Computed values

Ra<sub>3</sub>Si<sub>6</sub>O<sub>9</sub>N<sub>4</sub> (P3)
functional: DFT (r2SCAN)
volume: 14.7 A^3/atom

YIn<sub>2</sub>Sn (P4/mmm)
functional: DFT (PBEsol)
volume: 24.2 A^3/atom

Ca4PdAu (C2/c)
functional: DFT (r2SCAN)
volume: 29.3 A^3/atom

CdGeO<sub>3</sub> (C2/c)
functional: hybrid DFT (HSE06)
volume: 13.2 A^3/atom
lab value: volume 12.98 Å³/atom (diffraction)

DyCu4In (F-43m)
functional: DFT (r2SCAN)
volume: 15.3 A^3/atom

CsNiI<sub>3</sub> (P6<sub>3</sub>/mmc)
functional: DFT (r2SCAN)
volume: 38.5 A^3/atom
lab value: volume 36.41 Å³/atom (100 K, diffraction)

CaB<sub>2</sub>C<sub>6</sub> (Cmmm)
functional: DFT (r2SCAN)
volume: 11.5 A^3/atom

CaSmGa<sub>3</sub>O<sub>7</sub> (Cmm2)
functional: DFT (r2SCAN)
volume: 13.4 A^3/atom

ZnCrF5 (P-1)
functional: r²SCAN+U
volume: 12.1 A^3/atom

CaCuV<sub>2</sub>O<sub>7</sub> (P2<sub>1</sub>/c)
functional: r²SCAN+U
volume: 13.3 A^3/atom
lab value: CaCuV2O7 (P2/c): volume 13.67 Å³/atom (diffraction)

MgAg<sub>2</sub>Hg (I-4m2)
functional: DFT (r2SCAN)
volume: 18.5 A^3/atom

Au3In (Pmmn)
functional: DFT (r2SCAN)
volume: 18.4 A^3/atom
lab value: volume 17.98 Å³/atom (diffraction)

La<sub>3</sub>FeO<sub>6</sub> (Cmc2<sub>1</sub>)
functional: r²SCAN+U
volume: 15.9 A^3/atom

Bi<sub>2</sub>S<sub>6</sub>O<sub>21</sub> (P-1)
functional: r²SCANh
volume: 13.4 A^3/atom

TaAu<sub>3</sub> (I4/mmm)
functional: DFT (r2SCAN)
volume: 17.2 A^3/atom

YbBr<sub>2</sub> (Pbcn)
functional: DFT (r2SCAN)
volume: 32.6 A^3/atom
lab value: YbBr2 (Pnnm): volume 33.46 Å³/atom (diffraction)

L12 Cu3Au (Pm-3m)
functional: DFT (r2SCAN)
volume: 13.0 A^3/atom
lab value: volume 13.08 Å³/atom (diffraction)

La<sub>4</sub>Te<sub>2</sub>I<sub>3</sub> (P-3m1)
functional: HSE06+D3
volume: 34.3 A^3/atom

La<sub>2</sub>ZnFeO<sub>6</sub> (R-3)
functional: DFT (r2SCAN)
volume: 11.7 A^3/atom

HoFe₂Al intermetallic (R3̄m)
functional: DFT (r2SCAN)
volume: 16.2 A^3/atom

Sr<sub>9</sub>Bi<sub>3</sub>N<sub>2</sub> (P-3m1)
functional: r²SCAN+rVV10
volume: 31.2 A^3/atom

SrPb3 (Pm-3m)
functional: DFT (r2SCAN)
volume: 31.3 A^3/atom
lab value: SrPb3 (P4/mmm): volume 30.84 Å³/atom (diffraction)

CdZr<sub>2</sub>O<sub>5</sub> (Cmcm)
functional: hybrid DFT (HSE06)
volume: 14.5 A^3/atom

LuNiGa2 (Cmcm)
functional: DFT (r2SCAN)
volume: 16.2 A^3/atom